Simulation summary

- monoclinic SnZnGe2O7 (No. 5): HISS calculated maximum gap around the Fermi energy 5.434 eV, calculated HOMO-LUMO energy gap ΔEHL 5.434 eV
- monoclinic SnSSe (No. 5), neutral Sn antisite on the Se site, calculated in a cell of 36 atoms: DFT (PBEsol) calculated maximum gap around the Fermi energy 1.015 eV, calculated HOMO-LUMO energy gap ΔEHL 1.015 eV; vs experiment: SnSSe (alloy, P-3m1): band gap 1.59 eV (nanostructure, diffuse reflectance)
- tetragonal Cs2SeF2Cl4 (No. 139), O substitutional on Cl, 1 in every 16 substituted: DFT (PBEsol) calculated maximum gap around the Fermi energy 2.265 eV, calculated HOMO-LUMO energy gap ΔEHL 0.195 eV
- triclinic HfH2Se2 (No. 2), neutral H-site vacancy, calculated in a cell of 35 atoms: vdW-DF-cx calculated maximum gap around the Fermi energy 0.741 eV, calculated HOMO-LUMO energy gap ΔEHL 0.000 eV
- wurtzite-kesterite ZnCu2SiS4: DFT (PBEsol) calculated maximum gap around the Fermi energy 1.653 eV, calculated HOMO-LUMO energy gap ΔEHL 1.653 eV; vs experiment: ZnCu2SiS4 (β): optical gap 3.2 eV (powder, approximate, absorption edge of α/β mixture, diffuse reflectance)
- orthorhombic Cd2MgS2Se (No. 44), Bi substitutional on Se, 1 in every 5 substituted: TM (remark: doubtful) calculated maximum gap around the Fermi energy 0.410 eV
- RbScHgF6 (P312), O substituting for F, 16.7% O: hybrid DFT (HSE06) calculated maximum gap around the Fermi energy 3.244 eV, calculated HOMO-LUMO energy gap ΔEHL 3.244 eV, cell spin magnetic moment 1 μB, maximum local spin moment 0.889 μB
- PbN2S2 (P212121), neutral N vacancy (1-fold site), 40-atom cell: hybrid DFT (HSE06) (remark: doubtful) calculated maximum gap around the Fermi energy 1.118 eV
- zinc-blende Si0.5Ge0.5 (No. 216): hybrid DFT (HSE06) calculated maximum gap around the Fermi energy 1.266 eV, calculated HOMO-LUMO energy gap ΔEHL 1.266 eV; vs experiment: Si0.5Ge0.5 (alloy, amorphous): optical gap 1.43 eV (film, hydrogenated a-Si,Ge:H, about 50 at.% Ge, magnetron sputtered, Tauc plot)
- monoclinic Ba2P7Br (No. 11), Ge substitutional on P (site 5 of 5), 1 in every 28 substituted: PBE0 calculated maximum gap around the Fermi energy 1.557 eV, calculated HOMO-LUMO energy gap ΔEHL 1.557 eV, cell spin magnetic moment 1 μB, maximum local spin moment 0.263 μB
- orthorhombic barium tantalum oxide BaTa6O16 (No. 38), P substitutional on O (site 10 of 10), doped with 6.25% phosphorus: hybrid DFT (HSE06) calculated maximum gap around the Fermi energy 1.768 eV, calculated HOMO-LUMO energy gap ΔEHL 1.768 eV, cell spin magnetic moment 1 μB, maximum local spin moment 0.542 μB
- MgHgZnS3 (C2): evGW0@r²SCAN calculated maximum gap around the Fermi energy 2.320 eV, calculated HOMO-LUMO energy gap ΔEHL 2.320 eV
- Cd4ZnSeTe4 (Cm), neutral Cd vacancy (site 2 of 4), 30-atom cell: SCAN+rVV10 calculated maximum gap around the Fermi energy 1.127 eV, calculated HOMO-LUMO energy gap ΔEHL 0.000 eV
- Ag2Al2S3Se (C2), Na substituting for Ag, 1 in 8: hybrid DFT (HSE06) calculated maximum gap around the Fermi energy 2.999 eV, calculated HOMO-LUMO energy gap ΔEHL 2.999 eV
- GaSe (P-6m2), Li substituting for Se (site 1 of 2), 1 in 16: HSE06+D3(BJ) calculated maximum gap around the Fermi energy 0.398 eV, calculated HOMO-LUMO energy gap ΔEHL 0.000 eV; vs experiment: undoped GaSe (epsilon (2H) layered polytype, P-6m2): band gap 1.95 eV (optical absorption)
- monoclinic VLaO4, Cd substitutional on vanadium, 1 in every 4 substituted: DSH calculated maximum gap around the Fermi energy 4.405 eV, calculated HOMO-LUMO energy gap ΔEHL 4.405 eV, cell spin magnetic moment 3 μB, maximum local spin moment 1.099 μB; vs experiment: undoped VLaO4 (monoclinic monazite, P21/c): band gap 3.5 eV (powder)